First-principles data

tetragonal LiAsTeO<sub>6</sub> [P-42<sub>1</sub>m] | r2SCAN+rVV10 | energy of formation: -1.38 eV per atom
orthorhombic sodium aluminum telluride (NaAlTe<sub>2</sub>) [Fdd2] | r2SCAN+rVV10 | density: 4.03 g/cm³ | cohesive energy: 3.28 eV/atom
triclinic Mn<sub>4</sub>HgY<sub>2</sub>Te<sub>4</sub>O<sub>24</sub>(001) surface [P-1], on: anion | r2SCAN+U | adsorption energy of H on an anion: -1.30 eV
monoclinic magnesium hafnium tin iodide (Mg<sub>3</sub>HfSn<sub>4</sub>I<sub>18</sub>) [C2] | DFT-HSE06 | energy of formation: -0.85 eV per atom
CsBaSr2Mg7Al9N16 [P1], (1-10) surface | DFT-r2SCAN (remark: may be polar) | surface energy: 1.21 J/m²
ZrHg2Al5 [Pmma] | DFT-r2SCAN | net moment: 0.00 μB per atom
KVO3 [Cm] | DFT-HSE06 | theoretical least direct gap: 3.21 eV [experiment: KVO3 (Pbcm): band gap = 3.1 eV (powder, 295 K, diffuse reflectance)]
hexagonal scandium niobium aluminum carbide (Sc<sub>2</sub>NbAlC<sub>2</sub>) [P6<sub>3</sub>/mmc], temperature: 1600 | PET-MAD corrected by r2SCAN, by classical dynamics | mean linear thermal expansion from 300 K to 1600 K in dynamics under a potential corrected by DFT: 10.9 10⁻⁶/K
trigonal hafnium molybdenum nitride (Hf<sub>13</sub>Mo<sub>3</sub>N<sub>16</sub>) [P3m1] | DFT-r2SCAN | energy of formation: -1.58 eV per atom
orthorhombic barium yttrium copper oxide (Ba<sub>8</sub>Y<sub>4</sub>Cu<sub>12</sub>O<sub>25</sub>) [Pmmm], interstitial oxygen | DFT-r2SCAN | binding energy of one added O atom: 1.06 eV | volume that one added O atom takes up: 1.1 Å³ | change of the cell's net moment with one O atom added: 0.33 μB | size of the change of volume on adding one O atom: 1.1 Å³
Al2Si2Te7 [C2] | DD-RSH-CAM with spin-orbit coupling | theoretical band gap: 1.74 eV
tetragonal Ga<sub>3</sub>Tl<sub>3</sub>SiSe<sub>8</sub> [P-42c] | DFT-HSE06 | theoretical band gap: 2.03 eV
orthorhombic niobium cobalt phosphide (NbCoP) [Pnma], (112) surface plane | DFT-r2SCAN | surface energy: 2.09 J/m²
orthorhombic barium tin telluride (Ba<sub>3</sub>SnTe<sub>4</sub>) [Cmm2] | DFT-HSE06 | theoretical band gap: 2.29 eV
TlGa8Al7As16 [I-42m] | DFT-HSE06 | energy of formation: -0.48 eV per atom
monoclinic HgBe<sub>4</sub>Ta<sub>2</sub>Hf<sub>10</sub>Si<sub>8</sub>Te<sub>4</sub> [C2/m] | r2SCAN+rVV10 | mean surface energy of the equilibrium shape: 0.43 J/m² | share of the equilibrium shape on its main form of face: 80 % | flatness of the equilibrium shape: 8.28 | elongation of the equilibrium shape: 1 | sphericity of the equilibrium shape: 0.48
cubic intermetallic PrNb<sub>2</sub>Al<sub>20</sub> [Fd-3m] | DFT-r2SCAN | density: 3.62 g/cm³ | states at Fermi level: 0.315 per eV per atom
tetragonal CdBeSi<sub>2</sub>As<sub>4</sub> [I-4], neutral vacant cadmium site | DFT-r2SCAN | change of the net moment by a vacancy: 0.00 μB
orthorhombic barium thorium sulfide (BaThS<sub>3</sub>) [Cmcm] | DFT-r2SCAN | volume: 29.0 Å³ per atom
monoclinic strontium tin telluride (SrSnTe<sub>2</sub>) [Pm] | DFT-r2SCAN | volume: 36.4 Å³ per atom
CdP2 [Pna21] | DFT-HSE06 | theoretical least direct gap: 2.46 eV | theoretical band gap with spin-orbit coupling: 2.10 eV [experiment: CdP2 (P43212): band gap = 2.06 eV (single crystal, 300 K); CdP2 (phase not stated): band gap = 2.02 eV]
hexagonal zinc scandium gallium oxide (ZnSc<sub>2</sub>Ga<sub>2</sub>O<sub>7</sub>) [P6<sub>3</sub>mc], (11-20) surface plane | DFT-r2SCAN | surface energy: 1.33 J/m²
orthorhombic intermetallic Zr<sub>3</sub>Co<sub>2</sub>CuSn<sub>3</sub> [Imm2] | DFT-r2SCAN | density: 7.72 g/cm³ | energy above competing phases: -25 meV/atom | cohesive energy: 4.96 eV/atom | states at Fermi level: 0.68 per eV per atom
tetragonal Th<sub>2</sub>N<sub>2</sub>Po [I4/mmm] | HSEsol | net moment: 0.00 μB per atom
wurtzite ZnS | r2SCANh | theoretical band gap: 3.45 eV [experiment: band gap = 3.91 eV (2H, 2 K, gap at Gamma)]
TiTa3O6 [R-3] | DFT-r2SCAN | shear modulus: 84 GPa | Young's modulus: 216 GPa
triclinic zinc gallium fluoride (Zn<sub>2</sub>GaF<sub>7</sub>) [P-1] | DFT-r2SCAN | bulk modulus: 82 GPa
monoclinic GeSi<sub>17</sub>C<sub>18</sub> [Pm] | HSE06+D3 | density: 3.49 g/cm³
monoclinic vanadium molybdenum oxide (V<sub>2</sub>Mo<sub>3</sub>O<sub>12</sub>) [C2/c] | r2SCAN+U | volume: 17.2 Å³ per atom
tetragonal Pb<sub>2</sub>Ir<sub>3</sub>Fe<sub>3</sub>Mn<sub>2</sub>Ti<sub>8</sub> [I4/mmm] | DFT-r2SCAN | energy of formation: -0.43 eV per atom
orthorhombic beryllium rhenium nitride (BeRe<sub>3</sub>N<sub>6</sub>) [Cmc2<sub>1</sub>] | DFT-r2SCAN | net moment: 0.00 μB per atom
hexagonal Nb<sub>3</sub>AsS<sub>3</sub> [P6<sub>3</sub>/m] | DFT-r2SCAN | net moment: 0.00 μB per atom